[RPBE//rev-vdW-DF2] reaction Rh(CH2CHCHCH2)Cp(g) + 25/2 H2(g) → Rh(s) + 9 CH4(g) (remark: this method missed its lab check, putting depositions too far uphill): electronic reaction energy = -11.78 eV, reaction free energy with each gas at 1 bar (200 °C) = -7.75 eV, reaction free energy with each gas at 1 bar (300 °C) = -7.31 eV, reaction free energy with each gas at 1 bar (400 °C) = -6.83 eV
[RPBE//r²SCAN+rVV10] clean Ge(001)-2×1 at an in-plane strain of −1.5%, reaction BH3(g) → BH2* + H* (dissociative adsorption) at the two atoms of one dimer (bare Ge and bare Ge), in-plane supercell area 2.48 nm² (remark: r2SCAN+rVV10 missed its lab check on barriers; other bonds change too): reverse barrier = 0.17 eV
[rev-vdW-DF2] reaction Ru(PhEt)(chd)* + O* → Ru(PhEt)* + cyclo[CH(O)CH2CH2CHCHCH]* on Ru(0001), PhEt: ethylbenzene, chd: 1,3-cyclohexadiene (remark: this method missed its lab check; the path may rise further; only an estimate, as no saddle converged): activation barrier from the separately adsorbed reactants = 1.12 eV
[HSE06 ΔSCF on r²SCAN+rVV10 geometries] OH-terminated 4H-SiC(0001) (one OH per surface Si atom), C atom (in C6H18HfN3; bonded to 3 H and N; one of 6 alike) of the adsorbed product of the step O-H* + Hf(NMe2)4 → O-Hf(NMe2)3* + HNMe2, adsorption density 1.02 nm⁻² (remark: not checked against measurements; an idealized termination; the product may have lower forms): core-level C 1s binding-energy shift (relative to C bonded to 3 H and N in gaseous Hf(NMe2)4) = -0.98 eV
[PBEsol] layered hexagonal ZnO with buckling suppressed by constraint, epitaxially strained to the (0001) plane of the wurtzite phase at -2% biaxial strain (remark: not checked against measurements): energy relative to the wurtzite film = 367.3 meV per formula unit
[harmonic transition-state theory on optB88-vdW//rev-vdW-DF2] NbF* → Nb* + F* on Si-terminated NbSi₂(101̄2) (remark: the same calculation in rev-vdW-DF2 missed its lab check on barriers; the saddle has no imaginary mode on a rigid slab; an earlier saddle may be higher): log10 of the forward rate constant in s⁻¹ (200 °C) = 3.2, log10 of the forward rate constant in s⁻¹ (300 °C) = 4.8, log10 of the forward rate constant in s⁻¹ (400 °C) = 6.0
[PBEsol] ZrO₂ in the monoclinic P21/c phase, polar-phase (101) in-plane lattice, ε∥ = -2%, this phase in its lowest-energy epitaxial orientation (remark: not checked against measurements; the monoclinic phase is strongly distorted): mean static permittivity (at fixed strain) = 27.8, static permittivity normal to the film (at fixed strain, with its long axis at about 45° to the film's normal, its twofold axis in the film's plane and the normal within its acute angle) = 24.5, mean optical permittivity = 5.30, lowest principal static permittivity (at fixed strain) = 18.3, middle principal static permittivity (at fixed strain) = 25.0, highest principal static permittivity (at fixed strain) = 40.2
[r2SCAN] MoPt₂ (space group Immm), r²SCAN geometry, a < b < c setting (remark: the lattice has imaginary phonons at 295 K in one or more functionals): ballistic conductance per area (across the (001) plane) = 0.611 ×10¹⁵ S/m², ballistic conductance per area (across the (100) plane) = 1.23 ×10¹⁵ S/m², ballistic conductance per area (across the (010) plane) = 0.762 ×10¹⁵ S/m², ballistic conductance per area (across the (110) plane) = 1.09 ×10¹⁵ S/m², ballistic conductance per area (across the (101) plane) = 1.19 ×10¹⁵ S/m², ballistic conductance per area (across the (011) plane) = 0.733 ×10¹⁵ S/m²
[LAK on r²SCAN geometries] amorphous oxide with a metal composition of In:Ga:Zn = 2:1:1, O atom (bonded to 2 In and 1 Ga; 1.78 Å from the defect) at interstitial H (charge +1; as a hydroxyl; nearest metals In at 2.4 Å, In at 2.5 Å, Ga at 2.6 Å, In at 2.8 Å and In at 3.0 Å) (remark: such values missed their lab check; a learned potential made the glass; the sign means little, as η is near 1): quadrupole coupling C_Q of ¹⁷O = -3.22 MHz
[transition-state theory on r²SCAN+rVV10 (no better than guessing on published processes)] pair of bare Mo(110) and, as its reference, amorphous SiO₂ with 4.1 OH/nm², initial uptake of trimethylaluminium with no inhibitor, 10 Pa precursor partial pressure (remark: this method missed its lab check on sticking probabilities; first steps on ideal surfaces, not a film's selectivity; one patch of a glass that a learned potential made; the slab has a lower form; this approach missed its lab check on selectivity; uptake on Mo(110) may be too high): log10 of the uptake rate on Mo(110) over that on SiO2 (150 °C) = 0.0, log10 of the uptake rate on Mo(110) over that on SiO2 (250 °C) = 0.0, log10 of the uptake rate on Mo(110) over that on SiO2 (350 °C) = 0.0
[RPBE] dhcp La (space group P63/mmc) (remark: the structure isn't fully relaxed; the lattice has imaginary phonons at 295 K in one or more functionals): lattice constant a = 3.834 Å, lattice constant c = 12.316 Å [expt.: a = 3.772 Å (double hexagonal close-packed (alpha))]
[rev-vdW-DF2//r²SCAN+rVV10] CoCl2(10-14), reaction Co* + 2 Cl* + PEt3(g) → Co vacancy + CoCl2(PEt3)(g) at a top Co atom (originally bonded to 5 Cl), 1.49 nm² cell (remark: not checked against measurements; another spin state is close in energy; its electronic state is in doubt): overall reaction energy per atom removed = 0.56 eV